Calculated properties

GaN [P63/mmc] by PBE (remark: without LO-TO splitting) -> highest-frequency Γ mode without LO–TO splitting 576 1/cm [expt.: GaN (F-43m): highest zone-centre phonon = 552 cm⁻¹]
Ba2ScTaO6 [P4/mmm, #123] by SevenNet-l3i5 (machine-learned potential) (remark: without LO-TO splitting) -> highest-frequency Γ mode without LO–TO splitting 716 1/cm